Computed values

We ran GGA-PBE on ordered CdS0.25Se0.5Te0.25 (Cm) (-2% strain applied along the [010] axis) and found that its directionally averaged hole effective mass (harmonic mean) is 0.141 mₑ, its energy difference ΔE with respect to the unstrained lattice is 1.778 meV atom⁻¹ and its axial stress under uniaxial loading (tensile positive) is -0.901 GPa.
When NbReS4 (P-6m2) is calculated with PBE+D3(BJ), the cell volume per atom is 17.7 Å3/atom.
We ran GGA-PBE on Ho2Co12P7 (P-6) and found that its formation enthalpy is -0.82 eV/atom.
We ran r2SCAN meta-GGA on PbZnTe2 (R-3m) (pressure: 4 GPa) and found that its density of states within about 0.2 eV of the Fermi energy is 0.141 states/eV per atom and its Fermi-surface average of vF is 6.424 10⁵ m/s.
We ran GGA-PBE on InLuO3 (R32) and found that its calculated minimum vertical band gap is 2.308 eV.
When Sr2FeOsO6 (I4/mmm) is calculated with GGA-PBE, the a-axis length is 5.632 angstrom, the unit-cell parameter c is 7.948 angstrom, the density is 6.814 g/cm³ and the nearest-neighbor distance averaged over all atoms is 2.136 angstrom.
We ran GGA-PBEsol on Ge5Si (P3m1) and found that its cell volume per atom is 22.4 Å3/atom.
When TaCrN2 (P-6) is calculated with DFT-LDA, the density of states within about 0.4 eV of the Fermi energy is 0.546 states/eV per atom, the spin polarisation near the Fermi level is 44.32 % and the largest on-site spin moment is 1.149 μ_B.
When BiSbSeTe2 (Cm) is calculated with PET-MAD-S 1.6+D3(BJ) (machine-learned potential), the formation enthalpy is -0.25 eV/atom.
When Hf4ZrTa5Si6 (P3) (+2.4% biaxial strain parallel to (0001)) is calculated with PET-OMat-S (machine-learned potential), the energy difference ΔE with respect to the unstrained lattice is 20.87 meV atom⁻¹ and the half-trace of the in-plane stress tensor (compression negative) is 7.654 GPa.
When ordered Ge0.5Sn0.5N (R-3m) is calculated with GGA-PBE, the polycrystalline shear modulus in the Voigt-Reuss-Hill approximation is 67.65 GPa, the polycrystalline Young's modulus (Hill) is 174.8 GPa, the C11 is 260.9 GPa, the C12 is 96.95 GPa, the C13 is 85.30 GPa and the C33 is 212.7 GPa.
When LaB2C2 (P4/mbm) (+1% biaxial strain parallel to (001)) is calculated with GGA-PBE, the density of states within about 0.2 eV of the Fermi energy is 0.204 states/eV per atom, the energy difference ΔE with respect to the unstrained lattice is 3.955 meV atom⁻¹ and the half-trace of the in-plane stress tensor (compression negative) is 5.473 GPa.
We ran GGA-PBE on PdCoSi (Amm2) and found that its density of states within about 0.2 eV of the Fermi energy is 0.732 states/eV per atom, its spin polarisation near the Fermi level is -33.51 % and its largest on-site spin moment is 0.737 μ_B.
We ran GGA-PBE on RuRhCo2 (C2/m) and found that its density of states within about 0.2 eV of the Fermi energy is 1.527 states/eV per atom, its Fermi-surface average of vF is 2.982 10⁵ m/s, its spin polarisation near the Fermi level is -13.78 % and its largest on-site spin moment is 1.379 μ_B.
We ran SevenNet-l3i5 (machine-learned potential) on ordered CaZr0.5Ti0.5O3 (Amm2) (remark: doubtful: it relaxed to a cell whose proportions differ from the given one's by over 8%) and found that its energy difference ΔE with respect to the P4/mmm phase is -59.09 meV atom⁻¹.
Experimentally, unstrained CuInSe2 (I-42d) has a highest zone-centre phonon of 212 cm⁻¹ (unpolarised far-infrared reflectivity). We ran MACE-MPA-0+D3(BJ) (machine-learned potential) on chalcopyrite CuInSe2 (-3% strain applied along the [001] axis) (remark: without LO-TO splitting) and found that its maximum zone-center phonon frequency (no LO-TO splitting) is 214 cm-1.
When Mg3P2 (P-3m1) is calculated with vdW-DF-C09, the electron effective mass m* is 0.33 mₑ.
We ran GGA-PBE on ordered Ba0.5Sr0.5HfO3 (R3m) (remark: doubtful: it includes the strain energy of another functional's geometry) and found that its formation enthalpy is -3.32 eV/atom.
We ran GGA-PBE on HfTi3Si3Ge (Pm) (+2.4% biaxial strain in the (010) plane) and found that its density of states within about 0.2 eV of the Fermi energy is 0.348 states/eV per atom, its energy difference ΔE with respect to the unstrained lattice is 13.35 meV atom⁻¹ and its half-trace of the in-plane stress tensor (compression negative) is 5.472 GPa.
We ran GFN1-xTB (tight binding) on ZrSe2 (P42/nmc) and found that its cell volume per atom is 23.9 Å3/atom.
We ran PBE+U on NaV4Fe3O12 (R-3) and found that its formation enthalpy is -2.13 eV/atom.
When InAl2BP4 (P3m1) (+0.75% uniaxial strain along [0001]) is calculated with GGA-PBEsol, the cell volume per atom is 19.4 Å3/atom.
Experimentally, unstrained CuH (P63mc) has a volume of 8.36 Å³/atom (diffraction). We ran CHGNet 0.3.0 (machine-learned potential) on CuH (P63mc) (+2% biaxial strain in the (10-10) plane) and found that its cell volume per atom is 8.1 Å3/atom.
When a sheet of GeSe2 is calculated with r2SCAN meta-GGA (remark: doubtful: the gap is so narrow that the bands may be inverted), the directionally averaged hole effective mass (harmonic mean) is 0.276 mₑ.